According to LDA, scandium(III) nitride [P63mc] (using the InN cell parameters) (remark: without LO-TO splitting) has a highest Γ-point phonon frequency of 532 cm⁻¹. In the lab, ScN (Fm-3m) shows a highest zone-centre phonon of 340.7 cm⁻¹ (film, spectroscopic ellipsometry).
At the PET-OMat-S (machine-learned potential) level, Sc2MgTl [Fm-3m] shows a mean atomic volume of 22.9 Å^3/atom.
At the LDA level, Re4S4Se3Te [P3m1] (remark: doubtful: it includes the strain energy of another functional's geometry) shows a ΔE_f of -0.22 eV atom⁻¹.
At the PBE level, GaCu2N2I [I-4m2] (using the Cu2AlN2I cell parameters) shows an avg. NN distance r_NN of 2.166 Å and an avg. NN distance at the Ga site (4 neighbors) of 2.043 Å.